First-principles data

WO2 (R3m) was studied in LDA, where its calculated energy band gap equals 0.99 eV.
Within LDA, YPtAu2 (I4/mmm, no. 139) (remark: doubtful: it includes the strain energy of another functional's geometry) is found to have a formation energy from the elements of -0.80 eV per atom.
Within PBEsol, Zn2SiO4 (I-42d) (at 3 GPa) is found to have an atomic volume of 11.1 Å³ per atom. In the lab, Zn2SiO4 (R-3) at ambient pressure shows a volume of 12.46 Å³/atom (diffraction).
Fe2Co2PtNi (P4/mmm, no. 123) was studied in PBEsol, where its N(E) within ~0.2 eV of EF equals 0.905 states/eV per atom, its spin polarisation near the Fermi level equals -62.65 %, its Voigt–Reuss–Hill shear modulus equals 76.51 GPa, its modulus of elasticity (Hill average) equals 206.2 GPa, its elastic constant C11 equals 272.8 GPa and its elastic constant C12 equals 216.7 GPa.
Within r²SCAN+SOC, AgCuIn (I4mm) (-4.5% biaxial strain in the (100) plane) is found to have an atomic volume of 16.7 Å³ per atom.
BaPtSi3 (I4mm, no. 107) was studied in LAK, where its calculated energy band gap equals 0.00 eV. In experiments on BaPtSi3 (I4mm), the band gap is 0 eV (a metal, no gap).
RhPt2Zn (Cmmm, no. 65) (biaxial ε∥ = -1.5%, (001) plane) was studied in PET-OMat-S (machine-learned potential), where its strain energy Es equals 7.998 meV atom⁻¹ and its half-trace of the in-plane stress tensor (compression negative) equals -5.806 GPa.
SiGe (R3) (at 2.5 GPa) was studied in HSE06, where its N(E) within ~0.2 eV of EF equals 0.029 states/eV per atom.
Ca3MgN (Pm-3m, no. 221) was studied in PBEsol (remark: without LO-TO splitting), where its highest phonon wavenumber at q = 0 (without LO–TO splitting) equals 260 1/cm.
HfNiSi4 (R-3m) was studied in PBEsol, where its formation energy from the elements equals -0.43 eV per atom.
Within PET-OMat-S (machine-learned potential), TiCu2Al3 (P4/mmm, no. 123) is found to have a Voigt–Reuss–Hill shear modulus of 46.39 GPa, a modulus of elasticity (Hill average) of 123.1 GPa, an elastic constant C11 of 164.8 GPa, an elastic constant C12 of 82.93 GPa, an elastic constant C13 of 110.0 GPa and an elastic constant C33 of 131.8 GPa.
CsAgMgTe2 (I-4m2, no. 119) was studied in PBEsol+D3, where its atomic volume equals 31.5 Å³ per atom.
Within r²SCAN, AlGaTa2O8 (Cm, no. 8) (remark: without LO-TO splitting) is found to have a highest phonon wavenumber at q = 0 (without LO–TO splitting) of 947 1/cm.
MgPt2In (I4/mmm, no. 139) (biaxial ε∥ = +3%, (001) plane) was studied in SevenNet-l3i5 (machine-learned potential) (remark: without LO-TO splitting), where its highest phonon wavenumber at q = 0 (without LO–TO splitting) equals 244 1/cm.
Within HSE06, YPdZn4 (R3m, no. 160) is found to have a lowest zone-center optical phonon frequency (negative if imaginary) of 70.46 1/cm.
In7P2As2Sb3 (R3m, no. 160) was studied in r²SCAN (remark: without LO-TO splitting), where its highest phonon wavenumber at q = 0 (without LO–TO splitting) equals 307 1/cm.
Within PBEsol, Al5C3N (P6_3mc, no. 186) (biaxial ε∥ = +1%, (0001) plane) is found to have a static relative permittivity of 15.8.
chalcopyrite magnesium silicon arsenide was studied in r²SCAN, where its atomic volume equals 23.4 Å³ per atom.
Within PBEsol, CsPbAlCl6 (P312) is found to have an elastic constant C33 of 14.14 GPa, an elastic constant C44 of 5.92 GPa, a ν (Hill average) of 0.367, a longitudinal wave speed cL in a polycrystal of 2.561 km s⁻¹, an isotropic aggregate VS of 1.172 km s⁻¹ and a Debye temperature from elastic wave velocities of 121.6 K.
Within r²SCAN+SOC, TiTaMo4 (Cmmm, no. 65) is found to have an atomic volume of 16.0 Å³ per atom.
Mg5Y (P4/mmm, no. 123) was studied in PBEsol, where its calculated energy band gap equals 0.00 eV.
Na2BaSnO4 (I-42m, no. 121) was studied in r²SCAN, where its electron effective mass equals 0.41 m_0.
SrYAg2 (P4/mmm, no. 123) was studied in MS-B86bl (remark: doubtful: the average over energy may be far from the value at the Fermi level itself, and can even change the other way), where its N(E) within ~0.2 eV of EF equals 0.787 states/eV per atom.
Within MS1, W2NbB2 (P4/mbm) is found to have a formation energy from the elements of -0.29 eV per atom.
Mn2FeCoHfZrSi4 (P2) was studied in PBEsol, where its formation energy from the elements equals -0.68 eV per atom.
Within PBEsol, SrMoF6 (P312, no. 149) (biaxial ε∥ = -0.8%, (11-20) plane) is found to have a largest on-site spin moment of 1.233 μB, a strain energy Es of 0.209 meV atom⁻¹ and a half-trace of the in-plane stress tensor (compression negative) of -0.238 GPa.
Sb3AsNb4O16 (P1) was studied in r²SCAN, where its calculated density equals 5.255 g/cm³, its average nearest-neighbour interatomic distance equals 1.884 Å, its unit cell dimension a equals 5.472 Å, its unit-cell edge length b equals 7.649 Å, its cell length c equals 8.269 Å and its avg. NN distance at the As site (5 neighbors) equals 2.269 Å.
Mg6Au2Pd (P-3m1) was studied in PBEsol, where its elastic constant C33 equals 139.9 GPa, its elastic constant C44 equals 14.10 GPa, its ν (Hill average) equals 0.361, its longitudinal wave speed cL in a polycrystal equals 3.774 km s⁻¹, its isotropic aggregate VS equals 1.758 km s⁻¹ and its Debye temperature from elastic wave velocities equals 224.8 K.
Zr2RuCo3 (R-3m, no. 166) was studied in PBEsol, where its N(E) within ~0.2 eV of EF equals 1.141 states/eV per atom, its Voigt–Reuss–Hill shear modulus equals 90.09 GPa, its modulus of elasticity (Hill average) equals 237.2 GPa, its elastic constant C11 equals 339.1 GPa, its elastic constant C12 equals 152.8 GPa and its elastic constant C13 equals 149.9 GPa.
Within Stillinger-Weber (force field), Cd2Hg3Te5 (I-4m2, no. 119) is found to have an incompressibility of 42 GPa.
Within SevenNet-l3i5 (machine-learned potential), LiIrSe2 (P-3m1, no. 164) is found to have a formation energy from the elements of -0.59 eV per atom.
Within HSE06, ZrCuGaAl (Pmmm, no. 47) (remark: without LO-TO splitting) is found to have a highest phonon wavenumber at q = 0 (without LO–TO splitting) of 331 1/cm.